Simulation summary

When monoclinic Sb2Se2Te [Cm] is calculated with r²SCAN+D3(BJ), the volume is 29 Å3/atom. Experiment gives Sb2Se2Te (R3m) a volume of 28.79 Å³/atom (diffraction).